Calculated properties

According to r²SCAN+rVV10, PtIrTe3 (space group R-3m) has a G-modulus of 28 GPa and an E of 74 GPa.
According to r2SCAN meta-GGA, Ca24Ru5WO36 (space group P-1) has a G-modulus of 48 GPa and an E of 127 GPa.
At the r²SCAN+rVV10 level, K2GeSe3 (space group P-1) shows a G-modulus of 9 GPa and an E of 22 GPa.
According to r²SCAN+rVV10, HgCdO2 (space group C2/m) has a G-modulus of 23 GPa and an E of 62 GPa.
According to r2SCAN meta-GGA, Ta2Ru3Cd (space group P4/mmm) has a G-modulus of 101 GPa and an E of 261 GPa.
At the r2SCAN meta-GGA level, SrWN3 (space group P1) shows a G-modulus of 60 GPa and an E of 154 GPa.
According to r²SCAN+U, Nb3VO8 (space group Cmmm) has a G-modulus of 98 GPa and an E of 257 GPa.
According to r2SCAN meta-GGA, ThIr2Si2 (space group P4/nmm) has a G-modulus of 92 GPa and an E of 240 GPa.
At the r²SCAN+rVV10 level, DyRhIn (space group P-62m) shows a G-modulus of 34 GPa and an E of 93 GPa.
According to DFT (PBEsol), Ni3B (space group Pnma) has a G-modulus of 90 GPa and an E of 242 GPa.
According to r²SCAN+U+rVV10, Ba16BeMn7I48 (space group P-1) has a G-modulus of 9 GPa and an E of 24 GPa.
At the r2SCAN meta-GGA level, ScPd4Cd3 (space group I4/mmm) shows a G-modulus of 51 GPa and an E of 135 GPa.
At the r2SCAN meta-GGA level, beta-Nb2C shows a G-modulus of 126 GPa and an E of 323 GPa.
At the r2SCAN meta-GGA level, Dy2InSe (space group P6_3/mmc) shows a G-modulus of 34 GPa and an E of 88 GPa.
At the r²SCAN+rVV10 level, trigonal BaSi2 shows a G-modulus of 43 GPa and an E of 104 GPa.
According to r2SCAN meta-GGA, Cs2CrCl4 (space group I4/mmm) has a G-modulus of 8 GPa and an E of 21 GPa.
At the r²SCAN+rVV10 level, Sr3La(CN2)2F5 (space group Cm) shows a G-modulus of 32 GPa and an E of 85 GPa.
At the r2SCAN meta-GGA level, TiNi7 (space group P-6m2) shows a G-modulus of 72 GPa and an E of 193 GPa.
At the r2SCAN meta-GGA level, V3S4 (space group C2/m) shows a G-modulus of 64 GPa and an E of 154 GPa.
According to r2SCAN meta-GGA, FeAl2O4 spinel has a G-modulus of 84 GPa and an E of 222 GPa. As measured, it has a shear modulus of 84.5 GPa (single crystal, MHz ultrasonics).
At the r2SCAN meta-GGA level, LiTi3N4 (space group Cmmm) shows a G-modulus of 193 GPa and an E of 457 GPa.
According to r2SCAN meta-GGA, Li2NiGa (space group F-43m) has a G-modulus of 40 GPa and an E of 101 GPa.
According to r²SCAN+rVV10, CuMgO2 (space group Cmme) has a G-modulus of 92 GPa and an E of 233 GPa.
According to r2SCAN meta-GGA, Mo2C (space group Pbcn) has a G-modulus of 156 GPa and an E of 400 GPa. When it is measured, the shear modulus is 139 GPa (ultrasonic pulse-echo) and the Young's modulus is 351 GPa (ultrasonic pulse-echo).
At the r2SCAN meta-GGA level, FeZn6 (space group C2/m) shows a G-modulus of 30 GPa and an E of 82 GPa.
At the r2SCAN meta-GGA level, Pt8Al (space group I4/mmm) shows a G-modulus of 77 GPa and an E of 210 GPa.
According to r2SCAN meta-GGA, W2Mo3Si3 (space group Ibam) has a G-modulus of 135 GPa and an E of 347 GPa.
According to r²SCAN+rVV10, Mg3P2 (space group P-3m1) has a G-modulus of 32 GPa and an E of 82 GPa.
At the r²SCAN+rVV10 level, EuGeBr (space group P-3m1) shows a G-modulus of 13 GPa and an E of 33 GPa.
According to r2SCAN meta-GGA, ScGe3 (space group Cmcm) has a G-modulus of 61 GPa and an E of 149 GPa.
At the r2SCAN meta-GGA level, PbTe2 (space group I4/mcm) shows a G-modulus of 16 GPa and an E of 42 GPa.
At the r2SCAN meta-GGA level, Ni3CuN (space group Pm-3m) shows a G-modulus of 81 GPa and an E of 216 GPa.